1. ordered ZrNCl$_{0.5}$Br$_{0.5}$ (Pmm2): r²SCAN computed band gap E$_{g}$ 2.25 eV
2. Fe2PtNi (Pmmm), +2% biaxial strain in the (001) plane: SevenNet-0 (machine-learned potential) strain energy 6.359 meV/atom, mean biaxial stress (tension positive) 4.110 GPa
3. ordered Si$_{0.5}$Ge$_{0.25}$Sn$_{0.25}$ (R3m): rSCAN (remark: doubtful: the gap is so narrow that the bands may be crossed or inverted) computed band gap E$_{g}$ 0.11 eV
4. TiRuNiAl (P4mm): PET-OMat-S (machine-learned potential) (remark: without LO-TO splitting) highest phonon wavenumber at q = 0 (without LO–TO splitting) 389 cm⁻¹
5. ZnSiO$_{3}$ (Imm2): rigid-ion Morse (force field) atomic volume 9.1 Å^3/atom [experiment: ZnSiO3 (C2/c): volume 11.05 Å³/atom (diffraction)]
6. KLaRu$_{2}$O$_{6}$ (Amm2), +3.6% (001) biaxial strain: r²SCAN strain energy 33.49 meV/atom, mean biaxial stress (tension positive) 11.77 GPa
7. ordered Ta$_{0.5}$Nb$_{0.5}$C (Imm2): GGA-PBE near-Fermi-level density of states (DOS, window half-width ≈ 0.2 eV) 0.838 states/eV per atom, avg. Fermi velocity v$_{F}$ 3.143 10⁵ m/s
8. TiVGe$_{4}$ (F222): SCAN (remark: doubtful: it includes the strain energy of another functional's geometry) ΔH$_{f}$ -0.33 eV per atom
9. ordered AgGaSe$_{0.5}$S$_{1.5}$ (P1): GGA-PBEsol lattice constant a 5.665 Å, b 5.766 Å, c-axis lattice parameter 6.650 Å, density 5.073 g/cm^3, average nearest-neighbor distance 2.356 Å
10. GeSi2 (Cm), +0.8% uniaxial strain along [010]: GGA-PBE atomic volume 23.4 Å^3/atom
11. Hf$_{2}$Cd (I4/mmm): GGA-PBEsol ΔH$_{f}$ -0.12 eV per atom
12. MnSe (R$\bar{3}$m), +2% (0001) biaxial strain: r²SCAN (remark: doubtful: it includes the strain energy of another functional's geometry) strain energy 4.334 meV/atom
13. ordered In$_{0.2}$Ga$_{0.8}$Sb (R3m): GGA-PBE atomic volume 31.3 Å^3/atom
14. ordered Mg$_{0.5}$Cd$_{0.5}$PbO$_{2}$ (I4mm): r²SCAN+rVV10 atomic volume 17.5 Å^3/atom
15. ordered Ga$_{0.5}$Al$_{0.5}$N (P3m1), +2.4% (0001) biaxial strain: GGA-PBE lattice constant a 3.242 Å, c-axis lattice parameter 15.38 Å, density 4.438 g/cm^3, average nearest-neighbor distance 1.939 Å, minimum first-shell distance around Ga 1.972 Å, first-shell Ga bond distance (max.) 1.987 Å
16. ZnO (F$\bar{4}$3m): LDA (VWN) (remark: doubtful: it includes the strain energy of another functional's geometry) relative energy vs. the wurtzite polymorph 6.71 meV/atom